Crystal	Space group	Case	Theory	Remark	Result	experiment
C$_{2}$InV	R3m, No. 160	+4.5% biaxial strain in the (11-20) plane, other dimensions held	PBEsol	-	energy relative to the unstrained cell 50.62 meV/atom; mean in-plane stress, positive in tension 12.36 GPa	-
S$_{5}$Se$_{3}$Sn$_{4}$	R3m, No. 160	-	MACE-MPA-0 (machine-learned potential)	-	elastic constant C44 20.11 GPa; Poisson's ratio (Hill average) 0.233; longitudinal speed of sound in a polycrystal 3.686 km/s; transverse speed of sound in a polycrystal 2.175 km/s; elastic Debye temperature 244.1 K	-
CGe$_{7}$Si$_{8}$	C2, No. 5	+1.5% biaxial strain in the (001) plane, other dimensions held	GFN1-xTB (tight binding)	-	hole mass (harmonic mean over directions) 0.277 m_e; energy relative to the unstrained cell 5.874 meV/atom; mean in-plane stress, positive in tension 2.835 GPa	-
AlB5P6	P-62m	-	PBE+D3(BJ)	-	volume 16.3 Å³ per atom	-
AlSb	P4/nmm, No. 129	-	optB88-vdW	-	formation energy 0.18 eV per atom	AlSb (zincblende, F-43m): formation enthalpy = -50.2 kJ/mol, or -0.26 eV/atom (300 K)
Mo$_{2}$W	C2/m, No. 12	-	WC	-	density of states within about 0.2 eV of the Fermi level 0.543 states/eV per atom	-
SbGaSe2Te	Pm	+1.5% uniaxial strain along [100]	PBE+D3(BJ)	-	density of states within about 0.2 eV of the Fermi level 0.305 states/eV per atom; energy relative to the unstrained cell 0.927 meV/atom; uniaxial stress, positive in tension 0.703 GPa	-
N$_{2}$SiZn	P-6m2, No. 187	at 1.5 GPa	LDA	-	volume 11.2 Å³ per atom	-
AlGaP$_{2}$	R3m, No. 160	+1.2% shear strain between [0001] and [1-100]	PBEsol	-	lowest optical phonon at the zone centre (negative if imaginary) 77.61 cm⁻¹	-
Co$_{8}$FeNi	P3m1, No. 156	-	WC	-	density of states within about 0.2 eV of the Fermi level 0.956 states/eV per atom; spin polarisation near the Fermi level -49.32 %; largest spin moment on one atom 2.167 μB	-
AgCuAuSn	F-43m	-	PBEsol	-	density 11.82 g/cm³; mean distance to the nearest neighbour 2.811 Å; lattice constant a 6.493 Å; mean distance from the Au site to its 8 nearest neighbours 2.811 Å	-
Al$_{4}$As$_{3}$Sb	P-43m, No. 215	-	PBEsol	-	electron effective mass 0.14 electron masses	-
cubic SrVO3	Pm-3m	+1% biaxial strain in the (111) plane, other dimensions held	PBE	-	magnetic moment 0.00 μB per atom	-
Al$_{5}$Mo	P6$_{3}$22, No. 182	-	EAM (force field)	-	elastic constant C44 13.23 GPa	-
BiSe$_{4}$V	P3m1, No. 156	-	MACE-MPA-0 (machine-learned potential)	doubtful: it includes the strain energy of another functional's geometry	formation energy -0.26 eV per atom	-
O$_{3}$SrTi	P4mm, No. 99	-	GLLB-SC	-	calculated smallest direct gap 4.309 eV	O3SrTi (cubic perovskite, Pm-3m): smallest direct gap = 3.75 eV
C$_{6}$GeSi$_{5}$	P3m1, No. 156	-	PBE	-	density 3.661 g/cm³; mean distance to the nearest neighbour 1.899 Å; lattice constant a 3.123 Å; lattice constant c 15.31 Å; mean distance from the Ge site to its 4 nearest neighbours 1.955 Å	-
Sb4S3Te3	C2/m	+2.4% uniaxial strain along [001]	PBE+D3(BJ)	-	lattice constant a 19.92 Å; lattice constant b 4.054 Å; lattice constant c 7.071 Å; density 5.633 g/cm³; mean distance to the nearest neighbour 2.780 Å; shortest distance from S to its first shell of neighbours 2.617 Å	-
CoMgO$_{2}$	Pmc2$_{1}$, No. 26	-1.5% biaxial strain in the (001) plane	PBEsol	-	volume 11.4 Å³ per atom	-
L10 FeNi	P4/mmm	-	LDA	-	density of states within about 0.2 eV of the Fermi level 0.663 states/eV per atom; mean Fermi velocity 4.421 10⁵ m/s; spin polarisation near the Fermi level -30.01 %; largest spin moment on one atom 2.482 μB	Fe0.5Ni0.5 (alloy, Fm-3m): ordered moment = 2.54 μB (single crystal, for Fe, 300 K, disordered, neutron scattering)
Ge$_{3}$NaP$_{3}$	Pmc2$_{1}$, No. 26	-	PBE	-	longest distance from P to its first shell of neighbours 2.430 Å	-
HfO$_{8}$SiZr$_{2}$	Amm2, No. 38	-	PBEsol	-	density 6.760 g/cm³; mean distance to the nearest neighbour 1.913 Å; lattice constant a 3.599 Å; lattice constant b 6.650 Å; lattice constant c 10.61 Å; mean distance from the Si site to its 4 nearest neighbours 1.826 Å	-
N$_{2}$NbTi	Pmm2, No. 25	on the lattice of TiWN2	PET-MAD-S 1.6 (machine-learned potential)	-	bulk modulus 304 GPa	-
senarmontite (O$_{3}$Sb$_{2}$)	-	-0.5% biaxial strain in the (001) plane	r2SCAN+D3(BJ)	-	density 5.767 g/cm³; mean distance to the nearest neighbour 1.987 Å; shortest distance from Sb to its first shell of neighbours 1.987 Å; longest distance from Sb to its first shell of neighbours 1.988 Å; strain normal to the (001) plane 0.314 %	unstrained O3Sb2 (senarmontite, Fd-3m): density = 5.5 g/cm³ (specific gravity of mineral)
CoNi$_{2}$Si$_{6}$	Cmmm, No. 65	-	revPBE	doubtful: it includes the strain energy of another functional's geometry	formation energy -0.32 eV per atom	-
HfO$_{3}$Sr	Pm-3m, No. 221	at 20 GPa	LDA	-	calculated smallest direct gap 3.869 eV	HfO3Sr (Pnma): band gap = 6.1 eV (film, spectroscopic ellipsometry)
BaFSbZn	P4/nmm, No. 129	on the lattice of BaZnAsF	PET-MAD-S 1.6+D3(BJ) (machine-learned potential)	-	shear modulus (Hill average) 30.23 GPa; Young's modulus (Hill average) 80.70 GPa; elastic constant C11 146.4 GPa; elastic constant C12 53.65 GPa; elastic constant C13 68.38 GPa; elastic constant C33 83.82 GPa	-
GeO$_{4}$Si	P-6m2, No. 187	-	LAK	-	calculated smallest direct gap 4.943 eV	-
GePRu$_{4}$	P4mm, No. 99	-	r2SCAN	doubtful: the average over energy may be far from the value at the Fermi level itself, and can even change the other way	density of states within about 0.2 eV of the Fermi level 0.997 states/eV per atom	-
TeZn	-	+3% uniaxial strain along [110]	PBE	-	density 5.359 g/cm³; mean distance to the nearest neighbour 2.677 Å; shortest distance from Zn to its first shell of neighbours 2.677 Å; longest distance from Zn to its first shell of neighbours 2.701 Å; mean transverse strain -0.805 %	unstrained TeZn (zincblende, F-43m): density = 5.72 g/cm³ (300 K)
cubic O$_{3}$PbZr	Pm-3m, No. 221	-	r2SCAN	-	calculated smallest direct gap 2.882 eV	-
KBiHf2Se6	P4/mmm	-	r2SCAN	-	volume 27.9 Å³ per atom	-